DFT results

Within HSE06, rhombohedral Sr₆YGa(BO₃)₆ (space group R-3) (temperature: 300) is found to have a HSE06 BTE lattice thermal conductivity κ_L in the best-conducting direction at 300 K of 1.87 W/(m K), a mean lattice contribution to the thermal conductivity at 300 K with all elements monoisotopic (Boltzmann equation, HSE06) of 1.70 W/(m K), a HSE06-BTE ratio of four-phonon to total scattering for heat-conducting modes at T = 300 K of 15.5 %, a Λ_50 at 300 K (phonon BTE, HSE06) of 16.0 nm, a HSE06 lattice thermal conductivity in the a direction at 300 K from the phonon BTE of 1.60 W/(m K) and a b-axis lattice thermal conductivity at 300 K (HSE06, phonon BTE) of 1.60 W/(m K). The (0001) surface of NiTi3S6 (space group R-3) was studied in r2SCAN, where its surface energy per unit area equals 0.39 J/m². Within rev-vdW-DF2, orthorhombic CuS is found to have an atomic volume of 16.9 Å3/atom. Measurements on it find a volume of 16.71 Å³/atom (8 K, diffraction). Within r²SCAN+rVV10, antiperovskite Sr₃SbN is found to have a phonon thermal conductivity κ_ph in the direction where it is highest, from the Boltzmann equation with r2SCAN at 300 K of 2.78 W/(m K). Within r²SCAN+rVV10, monoclinic CuGaTeS (space group Cc) is found to have a net magnetic moment μ of 0.00 Bohr magnetons per atom. Within DD-r²SCANH with spin-orbit coupling, orthorhombic SrZrO₃ (space group Cmcm) is found to have a calculated energy gap of 6.13 eV. tetragonal Cd₄BeTe₅ (space group I-4) was studied in AMSET without the carriers' screening of phonons (r²SCAN's bands fitted to HSE06's, with spin-orbit coupling), where its POP share of the total hole scattering rate at 600 K (pure crystal) equals 96 %, its ratio of the maximum p-type power factor along the best axis to the worst-axis power factor at the same carrier concentration (AMSET, 600 K) equals 1.0, its AMSET best-axis power factor S²σ at optimal hole doping at 600 K equals 12.4 μW/(cm K²), its AMSET electrical conductivity at 600 K for a hole concentration of 10¹⁹ cm⁻³ equals 37 S/cm and its AMSET-calculated mobility at 600 K for a hole concentration of 10¹⁹ cm⁻³ equals 23 cm²/(V s). The (112) face of tetragonal TbMn₂Ge₂ (space group I4/mmm) was studied in r2SCAN, where its surface energy per unit area equals 1.27 J/m². Within Eliashberg theory (on r²SCAN's linear response, with PBEsol's spin-orbit correction), tetragonal PdAuPb₄ (space group I422) is found to have a ξ_0 (clean limit, r2SCAN + any SOC correction) of 144 nm, a λ⟨ω²⟩ of 36.4 meV² and a r2SCAN logarithmically averaged phonon energy ħω_log, with the spin-orbit coupling correction if any of 5.2 meV. Within r²SCAN, from the Fermi surface, ThRu2Al10 (space group Cmcm) is found to have a mean plasma energy ħω_p of 2.18 eV. Within r2SCAN, tetragonal MgHfPd (space group P4/nmm) is found to have a bandwidth of hyperbolic dispersion of 0.00 eV, a CIELAB chroma of 3, a L* value of 79, a red–green coordinate a* of -2, a b* color value (+ yellow, − blue) of -3 and a smallest principal value of ħω_p of 4.36 eV. orthorhombic CaZrO₃ (space group Pnma) was studied in r²SCANh, where its calculated minimum direct band gap equals 5.47 eV, its density ρ equals 4.64 g/cc and its decomposition energy ΔE_d (compound minus competing phases) equals -21 meV atom⁻¹. When CaZrO3 (Pnma) is measured, the density is 4.621 g/cm³ (perovskite type, X-ray cell volume).